Calculated properties

We ran DFT-HSE06 on BaCoNiSb2 in I-4m2 (remark: doubtful: it relaxed to a cell whose proportions differ from the given one's by over 8%) and found that its volume is 23 Å³/atom.

We ran DFT-PBEsol on Hf3Ca3Sb2P4 in P-1, #2 and found that its volume is 22 Å³/atom.

We ran DFT-r2SCAN on L10 MnIr in P4/mmm, #123 (+0.75% [001] uniaxial strain) and found that its volume is 14 Å³/atom. In experiments on unstrained MnIr (P4/mmm), the volume is 13.53 Å³/atom (diffraction).

We ran PET-MAD-S 1.6+D3(BJ) (machine-learned potential) on full-Heusler AlFe2Ta in Fm-3m, #225 (external pressure of 4 GPa) and found that its volume is 12 Å³/atom.

When SbCrO3 in R3c is calculated with DFT-r2SCAN, the volume is 12 Å³/atom.

When Al2CaC2 in P-3m1, #164 (-1.2% (0001) biaxial strain) is calculated with DFT-PBEsol, the volume is 13 Å³/atom.

When WC-type RuB is calculated with optB88-vdW, the volume is 10 Å³/atom.

We ran DFT (LDA) on Pd5Ru in P-62m, #189 and found that its volume is 14 Å³/atom.

When GeSiC in Imm2, #44 (+3% [100] uniaxial strain) is calculated with r2SCAN+rVV10, the volume is 14 Å³/atom.

We ran MACE-MPA-0 (machine-learned potential) on Ag8TaSc in P4/m, #83 and found that its volume is 18 Å³/atom.

When CaNiSn in P4/nmm is calculated with DFT-HSE06, the volume is 23 Å³/atom.

We ran DFT-HSE06 on CaZn2Ga3 in P6/mmm and found that its volume is 19 Å³/atom.

We ran PBEsol+D3(BJ) on Ga2BAs3 in I-4m2 (-1.5% biaxial strain in the (001) plane) and found that its volume is 19 Å³/atom.

We ran GFN1-xTB (tight binding) on BiIn4N3 in P-43m, #215 and found that its volume is 23 Å³/atom.

We ran DFT (LDA) on K2RbCsOI2 in I4mm, #107 and found that its volume is 35 Å³/atom.

We ran DFT-r2SCAN on B1 HfC and found that its volume is 12 Å³/atom.